Task: estimate the rev-vdW-DF2 result for SnSb₂TeSe₃ (No. 1).
Answer: volume 28.6 Å³ per atom

Q: What does PBEsol give for InBSb₂ (No. 156)?
A: The volume is 25.3 Å³ per atom.

Q: What does PBEsol give for Pu₄Se₃S (No. 221)?
A: The volume is 23.3 Å³ per atom.

Q: What does PET-MAD-S 1.6 (machine-learned potential) give for Nb₃W₄ (No. 166)?
A: The volume is 16.8 Å³ per atom.

Q: What does BEEF-vdW give for CsKMg₂Sb₂ (No. 99)?
A: The volume is 36.2 Å³ per atom.

Task: estimate the HSE06 result for Zr₄Ti₂NbBi (No. 38).
Answer: volume 21.1 Å³ per atom

Q: What does r2SCAN give for Ga₄AlAs₄Sb (No. 160)?
A: The volume is 24.0 Å³ per atom.

Task: estimate the PBEsol result for Ag2Cu3Al2 (C2/m).
Answer: volume 13.8 Å³ per atom

Q: What does GFN1-xTB (tight binding) give for CaPb₄Te₂Se₃ (No. 8)?
A: The volume is 26.7 Å³ per atom.

Q: What does MACE-MPA-0 (machine-learned potential) give for Nb₂O₅ (No. 12)?
A: The volume is 19.2 Å³ per atom.
Experimentally, Nb2O5 (C2/c) has a volume of 11.91 Å³/atom (diffraction).

Task: estimate the LDA result for ZB InP.
Answer: volume 24.9 Å³ per atom
Experimentally, it has a volume of 25.27 Å³/atom (diffraction).

Task: estimate the PBEsol result for RbCaCl₃ (No. 161).
Answer: volume 29.5 Å³ per atom

Q: What does PET-MAD-S 1.6 (machine-learned potential) give for Mg₃SnSTe₃ (No. 8)?
A: The volume is 25.8 Å³ per atom.

Task: estimate the r2SCAN result for Hf₂Ni₂SiGe₃ (No. 6).
Answer: volume 15.4 Å³ per atom

Q: What does r2SCAN give for CrGeO₄ (No. 109)?
A: The volume is 9.4 Å³ per atom.

Q: What does MACE-MPA-0 (machine-learned potential) give for CaCdOS (No. 25)?
A: The volume is 18.6 Å³ per atom.

Q: What does r2SCAN give for IrRh₂Pt (No. 123)?
A: The volume is 14.2 Å³ per atom.

Task: estimate the SCAN+rVV10 result for rocksalt CeO.
Answer: volume 15.0 Å³ per atom

Q: What does HSE06 give for Ga₄Al₂PAs₅ (No. 146)?
A: The volume is 22.4 Å³ per atom.

Q: What does vdW-DF-C09 give for LaScI₂Br₂ (No. 6)?
A: The volume is 31.9 Å³ per atom.

Task: estimate the r²SCAN+D3(BJ)-ATM result for Ca₃Ga₄Si₂ (No. 12).
Answer: volume 21.6 Å³ per atom

Task: estimate the PBEsol result for Au₄Ga₃ (No. 42).
Answer: volume 17.0 Å³ per atom

Q: What does MACE-MPA-0 (machine-learned potential) give for CoRuP₂ (No. 11)?
A: The volume is 12.7 Å³ per atom.

Task: estimate the r²SCAN+SOC result for Zr₃PtPd₂Al₃ (No. 189).
Answer: volume 17.7 Å³ per atom